PBE+D3(BJ) gives Sb2Te3 (antimony telluride) (space group No. 166) a mean atomic volume of 31.5 Å3/atom. Experimentally, it has a volume of 31.97 Å³/atom (302 K, diffraction).
rVV10 predicts that PbSrTi2O6 (space group P4mm) has a mean atomic volume of 12.6 Å3/atom.
DFT-LDA predicts that MoWTaP3 (space group No. 156) (uniaxial strain ε = +1.5% along [0001]) has a mean atomic volume of 14.4 Å3/atom.
DFT (PBE) predicts that NbTaScLuO8 (space group No. 3) has a mean atomic volume of 12.3 Å3/atom.
DFT (PBEsol) predicts that MgCdSSe (space group No. 156) has a mean atomic volume of 25.3 Å3/atom.
MACE-MPA-0 (machine-learned potential) gives omega-titanium ((11-20) plane strained biaxially by -0.8%) a mean atomic volume of 16.9 Å3/atom. In the lab, unstrained Ti (P63/mmc) shows a volume of 17.66 Å³/atom (diffraction).
PET-OMat-S+D3(BJ) (machine-learned potential) gives Mo2SSe3 (space group No. 164) a mean atomic volume of 19.2 Å3/atom.
rSCAN gives fcc gold a mean atomic volume of 17.8 Å3/atom. As measured, Au (Fm-3m) has a volume of 16.96 Å³/atom (diffraction).
CHGNet 0.3.0 (machine-learned potential) gives MnP-type iron arsenide a mean atomic volume of 13.3 Å3/atom. When FeAs (Pnma) is measured, the volume is 13.81 Å³/atom (diffraction).
DFT (PBEsol) gives In2AlSb3 (space group P3m1) a mean atomic volume of 32.8 Å3/atom.
PET-OMAD-S (machine-learned potential) gives Ti3P2S3 (space group P-62m) a mean atomic volume of 16.2 Å3/atom.
DFT (PBEsol) predicts that ScCu3In2O6 (space group C2/m) (+2.4% biaxial strain in the (001) plane) has a mean atomic volume of 13.8 Å3/atom.
DFT-LDA predicts that H (space group P63/mmc) has a mean atomic volume of 7.2 Å3/atom.
PBE+U predicts that V2CdMg2O8 (space group No. 14) has a mean atomic volume of 15.2 Å3/atom.
PET-MAD-S 1.6 (machine-learned potential) gives cubic lead hafnate a mean atomic volume of 14.1 Å3/atom. In the lab, PbHfO3 (Pbam) shows a volume of 13.97 Å³/atom (diffraction).
DFT (PBE) gives alpha-silicon nitride (external pressure of 1.5 GPa) a mean atomic volume of 10.7 Å3/atom. As measured, Si3N4 (P31c) at ambient pressure has a volume of 10.49 Å³/atom (diffraction).
PET-OMat-S (machine-learned potential) gives In6GaP7 (space group No. 160) ((0001) plane strained biaxially by -0.8%) a mean atomic volume of 25.4 Å3/atom.
GFN1-xTB (tight binding) predicts that ZrTi3O8 (space group P2) (+1.6% uniaxial strain along [001]) has a mean atomic volume of 9.8 Å3/atom.
DFT (PBEsol) gives FeCo (space group No. 65) (uniaxial strain ε = +4.5% along [100]) a mean atomic volume of 11.1 Å3/atom. Measurements on unstrained FeCo (Pm-3m) find a volume of 11.66 Å³/atom (diffraction).
PET-OMat-S (machine-learned potential) predicts that Co5Fe3 (space group No. 25) ((010) plane strained biaxially by -1.6%) has a mean atomic volume of 9.8 Å3/atom.
MACE-MPA-0 (machine-learned potential) predicts that ScPb2NbO6 (space group Amm2) (+1% biaxial strain in the (001) plane) has a mean atomic volume of 14.7 Å3/atom.
SevenNet-l3i5 (machine-learned potential) gives Cu3CsO2 (space group No. 164) a mean atomic volume of 21.9 Å3/atom. When it is measured, the volume is 21.65 Å³/atom (diffraction).
PET-MAD-S 1.6 (machine-learned potential) predicts that WHfO5 (space group No. 31) (external pressure of 8 GPa) has a mean atomic volume of 13.6 Å3/atom.
DFT-LDA gives WTa3C4 (space group No. 12) (C2/m site ordering, fraction of unlike pairs = 46%) a mean atomic volume of 10.7 Å3/atom.
non-SCC DFTB (tight binding) predicts that SiO2 (silica) (space group No. 5) ((001) plane strained biaxially by +1.5%) has a mean atomic volume of 16.5 Å3/atom. In the lab, unstrained SiO2 (P3121) shows a volume of 12.58 Å³/atom (diffraction).
DFT (PBE) predicts that InAuO3 (space group No. 15) has a mean atomic volume of 14.3 Å3/atom.
DFT (PBE) gives SnC6 (space group No. 191) a mean atomic volume of 17.2 Å3/atom.
DFT (PBEsol) gives VTiN2 (space group No. 25) a mean atomic volume of 8.9 Å3/atom.
PET-OMat-S (machine-learned potential) predicts that Nb4VN5 (space group P-6m2) has a mean atomic volume of 10.6 Å3/atom.
PBEsol+D3(BJ) predicts that Ga2SeS (space group P63mc) has a mean atomic volume of 21.9 Å3/atom.
SevenNet-0 (machine-learned potential) predicts that Sc2InAlO6 (space group R3) has a mean atomic volume of 11.4 Å3/atom.
DFT (PBEsol) gives Ag (space group Fm-3m) a mean atomic volume of 16.7 Å3/atom. As measured, Ag (Fm-3m) has a volume of 16.87 Å³/atom (diffraction).